| crystal | space group | system | theory | remark | result | experiment |
|---|---|---|---|---|---|---|
| Ag2HgGeS2Te2 | Fmm2, no. 42 | - | HSE12+SOC | doubtful | calculated direct gap Eg,dir 0.787 eV | - |
| AlB2N3 | Cm, no. 8 | -1% uniaxial strain along [100] | vdW-DF-cx | - | calculated direct gap Eg,dir 3.165 eV | - |
| CdAl4Sb4S | R3m | - | HSE06 hybrid DFT | - | calculated direct gap Eg,dir 1.352 eV | - |
| CdMgZnSSe2 | Cc, no. 9 | -1.5% uniaxial strain along [010] | r2SCAN+SOC | - | calculated direct gap Eg,dir 2.099 eV | - |
| ordered Cd0.4Zn0.6O | R3m, no. 160 | - | HSE06 hybrid DFT | - | calculated direct gap Eg,dir 1.485 eV | Cd0.4Zn0.6O (alloy, wurtzite, P63mc): optical gap = 2.95 eV (direct, electrodeposited polycrystalline film, optical transmission) |
| ordered Ga0.8Al0.2Sb | Imm2, no. 44 | +2.25% shear strain between [001] and [010] | HSE06 hybrid DFT | - | calculated direct gap Eg,dir 0.897 eV; E_strain 1.984 meV atom⁻¹; shear stress component 0.974 GPa | Ga0.8Al0.2Sb (alloy, F-43m): band gap = 0.94 eV (300 K, cast ingot, p-type 8.6e17 to 2.8e18 cm-3, optical) |
| LuVO4 | I41/amd | on the lattice of BiVO4 | HSE06 hybrid DFT | - | calculated direct gap Eg,dir 4.312 eV | unstrained LuVO4 (I41/amd): band gap = 3.79 eV (normal-incidence reflectance maximum) |
| ordered AlP0.25As0.5Sb0.25 | I-42m, no. 121 | - | HSE06 hybrid DFT | - | calculated direct gap Eg,dir 1.819 eV | - |